orthorhombic samarium platinum germanide SmPtGe in Pnma, (100) surface plane / DFT (r2SCAN) / surface energy: 1.4 J/m2
rhombohedral BaCaCu₃ intermetallic in R3̄m / DFT (r2SCAN) / formation energy: 0.0 eV/atom
monoclinic bismuth orthoborate in Cc / r2SCAN+rVV10 / volume: 13 Å³/atom [measured: BiBO3 (P21/c): volume 13.07 Å³/atom (diffraction)]
monoclinic barium cerium silver sulfide Ba₂CeAg₂S₅ in C2/m / r2SCAN+rVV10 / volume: 25 Å³/atom